Calculated properties

When 2H-CuInO2 ((0001) in-plane biaxial strain of -3.6%, no out-of-plane cell relaxation) is calculated with LDA, the total energy per atom referenced to zero strain is 32.30 meV/atom and the mean in-plane stress σ_∥ (positive = tensile) is -11.74 GPa.

When ReNbTe4 in P-6m2 (external pressure of 4 GPa) is calculated with TPSS, the density of states within about 0.2 eV of the Fermi energy is 0.809 states/eV per atom.

When monoclinic Ni4B3 is calculated with LDA, the formation energy per atom is -0.3 eV per atom. When Ni4B3 (orthorhombic, Pnma) is measured, the formation enthalpy is -179.1 kJ/mol (298 K).

When ordered HgBr0.5I0.5 in I4mm ((110) biaxial strain, ε = +2%) is calculated with LDA, the cell volume per atom is 31 Å3/atom.

When SbAlPAs in P3m1 is calculated with MACE-MPA-0 (machine-learned potential) (remark: doubtful: it relaxed to a cell whose proportions differ from the given one's by over 8%), the cell volume per atom is 30 Å3/atom.

When half-Heusler TiPtSn ((001) biaxial strain, ε = +1.5%) is calculated with PBE, the total energy per atom referenced to zero strain is 4.700 meV/atom and the mean in-plane stress σ_∥ (positive = tensile) is 2.752 GPa.

When CaB2SnO6 in R-3 (external pressure of 12 GPa) is calculated with AM05, the calculated minimum vertical band gap is 4.540 eV.

We ran MACE-MPA-0 (machine-learned potential) on ZrTaC2 in R-3m (+1.2% shear strain between [0001] and [1-100]) and found that its total energy per atom referenced to zero strain is 1.276 meV/atom and its σ_shear is 2.839 GPa.

We ran HSE06@PBE on Ba3Sn2As4 in P21/c and found that its calculated band gap is 1.2 eV.

When MoCrC2Se2 in P2/m is calculated with SevenNet-0 (machine-learned potential) (remark: without LO-TO splitting), the ω_max(Γ) is 716 cm-1.

We ran PET-OMat-S (machine-learned potential) on Mg2Pb in Fm-3m (-1% strain applied along the [110] axis) and found that its cell volume per atom is 27 Å3/atom. In experiments on unstrained Mg2Pb (Fm-3m), the volume is 26.38 Å³/atom (293 K, diffraction).

We ran PBE on LaYO3 in P3m1 (-2.25% uniaxial strain along [1-100]) and found that its lattice constant a is 3.771 angstrom, its c is 6.080 angstrom, its density is 5.994 g/cm3, its mean nearest-neighbour distance is 2.320 angstrom, its minimum first-shell distance around Y is 2.234 angstrom and its distance from yttrium to the furthest atom in its first coordination sphere is 2.249 angstrom.

When Ni in Fm-3m (spins alternating (111) planes) is calculated with LDA, the density is 9.761 g/cm3 and the mean nearest-neighbour distance is 2.417 angstrom. In the lab, Ni (Fm-3m) shows a density of 8906 kg/m³ (293 K).

When Ta3Nb4N7 in C2/m is calculated with LDA, the density of states within about 0.4 eV of the Fermi energy is 0.381 states/eV per atom.

We ran PBEsol on FeAg3 in Pm-3m (remark: not the ground state; doubtful: it includes the strain energy of another functional's geometry) and found that its formation energy per atom is 0.4 eV per atom.

When Sc2InN3 in P-3m1 ((0001) biaxial strain, ε = +1.2%) is calculated with HSE03, the calculated minimum vertical band gap is 3.192 eV.

We ran LDA on CsSnIBr2 perovskite in P4/mmm (-2% strain applied along the [110] axis) and found that its cell volume per atom is 39 Å3/atom.

We ran PBEsol on InAl2PAs2 in I-4m2 (external pressure of 2 GPa) (remark: doubtful) and found that its ε(0) is 12.

We ran PBE0@PBE on InAlSe2 in Cm (+2% uniaxial strain along [100], other dimensions held) and found that its calculated band gap is 2.2 eV.

We ran r2SCAN on Pt5Rh3 in I4/mmm ((001) biaxial strain, ε = +0.5%) and found that its cell volume per atom is 15 Å3/atom.

When GaFeO3 in Pm-3m is calculated with PBE+U, the total magnetic moment per atom is 0.8 μB per atom. When GaFeO3 (orthorhombic Pc2_1n, Pna21) is measured, the saturation moment per atom is 0.09 μB (ceramic, 5 K, vibrating sample magnetometry).

We ran PBEsol on AgCuS in Cmcm (+2.25% biaxial strain in the (100) plane) and found that its total energy per atom referenced to zero strain is 2.406 meV/atom.

We ran LDA on ordered CdS0.5Se0.5 in R-3m and found that its mean Fermi velocity ⟨v_F⟩ is 3.796 10⁵ m/s.

We ran PBEsol on CdZnS2 in P3m1 and found that its cell volume per atom is 22 Å3/atom.